Cs₆AuCuO₂ in P6̄m2, hexagonal was studied in MACE-MPA-0 (machine-learned potential), where its mean atomic volume equals 39.4 Å3/atom. ScAlN₂ in P3m1, trigonal was studied in SevenNet-l3i5+D3(BJ) (machine-learned potential), where its mean atomic volume equals 12.3 Å3/atom. Within LDA, Ag3AsS3 in C2/c is found to have a mean atomic volume of 19.7 Å3/atom. In the lab, it shows a volume of 21.53 Å³/atom (diffraction). Within r²SCAN, hcp Hf is found to have a mean atomic volume of 22.2 Å3/atom. As measured, it has a volume of 22.38 Å³/atom (diffraction). Within SevenNet-0 (machine-learned potential), InSc₄N₅ in R3m, rhombohedral is found to have a mean atomic volume of 14.9 Å3/atom. Na2ZnSiO4 in C2221 was studied in PBEsol, where its mean atomic volume equals 12.8 Å3/atom. In experiments on Na2ZnSiO4 (Pc), the volume is 12.51 Å³/atom (diffraction). W₃TiS₄Se₄ in P6̄m2, hexagonal was studied in GFN1-xTB (tight binding), where its mean atomic volume equals 17.6 Å3/atom. cubic perovskite BaNbO₃ (-2% biaxial strain in the (001) plane) was studied in PBEsol, where its mean atomic volume equals 13.2 Å3/atom. As measured, unstrained BaNbO3 (Pm-3m) has a volume of 13.18 Å³/atom (diffraction). wurtzite HgTe in P6₃mc, hexagonal (started as Cmc21) was studied in r²SCAN+rVV10, where its mean atomic volume equals 35.0 Å3/atom. Experiment gives HgTe (F-43m) a volume of 33.50 Å³/atom (diffraction). LiBaP in P6̄2m, hexagonal (+0.8% biaxial strain in the (0001) plane) was studied in MACE-MPA-0 (machine-learned potential), where its mean atomic volume equals 25.9 Å3/atom. Within LDA, YSc2N3 in P4/mmm (-0.75% biaxial strain in the (100) plane) is found to have a mean atomic volume of 11.9 Å3/atom. Zn2Te3O8 in C2/c was studied in PET-OMat-S (machine-learned potential), where its mean atomic volume equals 15.6 Å3/atom. When it is measured, the volume is 14.82 Å³/atom (diffraction).